DFT results

hexagonal CaGa2 (space group #194) by optB88-vdW (remark: doubtful: the pseudopotential, basis or grid may have caused an error) → lowest zone-center optical phonon frequency (negative if imaginary) 126.2 cm^-1
rhombohedral VCl3 (space group #148), at 2 GPa by LDA → D(E) averaged from about 0.2 eV below to about 0.2 eV above EF 0.866 states/eV per atom, near-EF spin polarization 100 %, largest local spin magnetic moment μ_spin 1.653 μB
trigonal Cd3HgZn2Te6 (space group #156), at 3 GPa by HSE06@PBE → computed E_gap 1.18 eV
double perovskite Ba2NiMoO6 by PBE (remark: not the ground state) → V/N 13.3 A^3/atom; vs experiment: volume 13.03 Å³/atom (diffraction)
GaAl2As3 (space group P3m1), on the lattice of GaAl2P3 by PBEsol → G_Hill 40.15 GPa, Young's modulus (Voigt–Reuss–Hill average) 107.9 GPa, elastic constant C11 178.8 GPa, elastic constant C12 88.16 GPa, elastic constant C13 78.08 GPa
double perovskite Sr2NiMoO6 (space group #87), uniaxially strained by +3% along [100] by PBEsol → largest local spin magnetic moment μ_spin 1.547 μB; vs experiment: Sr2NiMoO6 (I4/m): ordered moment 1.88 μB (for Ni, at 20 K, by neutron diffraction, on a powder)
tetragonal NaMgSb (space group #129), -2.4% equibiaxial strain in (001) by PBE → computed E_gap 0.93 eV
trigonal MgZnO2 (space group #156), under +3% shear between [1-100] and [11-20] by LDA → computed lowest direct bandgap 1.607 eV; vs experiment: MgZnO2 (alloy, P63mc): band gap 4.5 eV (film)
orthorhombic Zn3Te2S (space group #36) by mBJ → electron effective mass m* 0.19 m₀
orthorhombic Zr4Ta4SiCN4 (space group #21) by r2SCAN (remark: doubtful: it includes the strain energy of another functional's geometry) → ΔEf -0.92 eV atom⁻¹
rutile-type SiO2 by PBE0@PBE → computed lowest direct bandgap 7.901 eV; vs experiment: optical gap 8.75 eV (single crystal, 290 K, optical absorption threshold)
BiInSe2Te, sheet by PBE (remark: doubtful) → ionization potential 5.76 eV